r2SCAN predicts that SrCaGe in Pnma has a bulk elastic modulus of 36 GPa.

HSE06 predicts that Lu2PbS4 in Pnma, orthorhombic has a theoretical band gap of 2.85 eV.

r2SCAN predicts that the fluorite-type uranium dinitride (1 1 1) surface has an E_surf of 1.20 J/m².

r2SCAN+rVV10 gives Sr3Si2As4 in C2/c, monoclinic a shear modulus of 33 GPa and a Young's modulus of 81 GPa.

r2SCAN predicts that Ti3ON in C2/m has a density of 5.16 g/cc, an E_hull (compound itself excluded from the hull) of 58 meV atom⁻¹, a cohesive energy per atom of 6.28 eV/atom and a DOS(EF) of 0.57 per eV per atom.

r2SCAN predicts that DyNiZn in Pnma (remark: 4f moments left out) has a net magnetic moment μ of 0.00 μ_B/atom.

AFQMC on the volume (with the RPA's size correction) gives Zn3Sr2As2O2 in I4/mmm, tetragonal a bulk modulus K calculated with AFQMC of 69.8 GPa, an AFQMC equilibrium volume of 17.52 Å^3/atom and a relative AFQMC correction to the equilibrium volume of -0.2 %.

HSE06 predicts that strontium tellurite in P2_1/c, monoclinic has a theoretical band gap of 4.99 eV.

r2SCAN with spin-orbit coupling in second variation gives MnCaC in P4/nmm, tetragonal a r2SCAN orbital moment on the atom with the largest magnetic moment of 0.019 Bohr magnetons.

r2SCAN predicts that the PtV5 (1 1 1) surface in C2/m, monoclinic has an E_surf of 2.97 J/m².

r2SCAN+rVV10 gives pyrite-type MgSe2 a density of 4.53 g/cc, an E_hull (compound itself excluded from the hull) of -23 meV atom⁻¹ and a cohesive energy per atom of 3.40 eV/atom.

HSE06 gives dolomite-type SrSnB2O6 a theoretical minimum vertical gap between the valence and conduction bands of 6.29 eV and a theoretical band gap in the presence of spin-orbit coupling of 5.76 eV.

G0W0 with spin-orbit coupling predicts that Zn5Se4S in R3m, rhombohedral has a theoretical band gap of 2.69 eV. In experiments on ZnS0.2Se0.8 (P63mc), the band gap is 2.84 eV (nanostructure, UV-vis absorption edge).

r2SCAN gives Co7Ti in P-6m2, hexagonal a formation enthalpy of 0.01 eV/atom.

HSE06 predicts that cobalt fluoride in P4_2/mnm, tetragonal has a theoretical band gap of 5.03 eV.

r2SCAN gives In2Ir2O7 in Fd-3m a density of 9.62 g/cc, an E_hull (compound itself excluded from the hull) of 42 meV atom⁻¹, a cohesive energy per atom of 4.86 eV/atom and a DOS(EF) of 0.37 per eV per atom.